Computed values

Within HSE06 hybrid DFT, tetragonal Ba3O2(O2) (No. 139) is found to have a calculated direct gap Eg^dir of 3.04 eV.
Experiment gives Y6WO12 (Fm-3m) a density of 6000 kg/m³, or 6 g/cm³. Within HSE06 hybrid DFT, rhombohedral Y6WO12 (No. 148) is found to have a calculated direct gap Eg^dir of 4.77 eV, a mass density of 5.92 g/cc and a decomposition energy (negative if stable) of -14 meV per atom.
Experimentally, SbAs (R3m) has a band gap of 0 eV (metallic, no gap). Experimentally, SbAs (hexagonal, R-3m) has a density of 6 g/cm³ (298 K). Within HSE06+D3, hexagonal antimony arsenide (No. 186) is found to have a calculated direct gap Eg^dir of 1.32 eV, a calculated Eg^SOC of 0.51 eV, a mass density of 4.99 g/cc and a decomposition energy (negative if stable) of 210 meV per atom.
Na2TiTeO6 (R3) was studied in HSE06 hybrid DFT, where its calculated direct gap Eg^dir equals 4.51 eV.
Experiment gives LaAgSiS4 (P21/c) a band gap of 3.33 eV. tetragonal LaAgSiS4 (No. 82) was studied in HSE06 hybrid DFT, where its calculated direct gap Eg^dir equals 1.54 eV.
Tl2Si2O7 (C2/m) was studied in HSE06 hybrid DFT, where its calculated direct gap Eg^dir equals 3.18 eV.
Within HSE06 hybrid DFT, monoclinic AgBiHgS3 (No. 9) is found to have a calculated direct gap Eg^dir of 2.17 eV.
Na2CaPbO4 (P2/m) was studied in DFT (PBEsol), where its calculated direct gap Eg^dir equals 1.14 eV.
Within HSE06 hybrid DFT, Li3IrH4 (Cmcm) is found to have a calculated direct gap Eg^dir of 0.72 eV.
Within HSE06 hybrid DFT, monoclinic CuHfTaS5 (No. 11) is found to have a calculated direct gap Eg^dir of 0.81 eV.
Within HSE06 hybrid DFT, tetragonal Ac2ZnO4 (No. 139) is found to have a calculated direct gap Eg^dir of 4.36 eV, a mass density of 9.36 g/cc and a decomposition energy (negative if stable) of 53 meV per atom.
TlScO2 (Pmmn) was studied in HSE06 hybrid DFT, where its calculated direct gap Eg^dir equals 2.82 eV.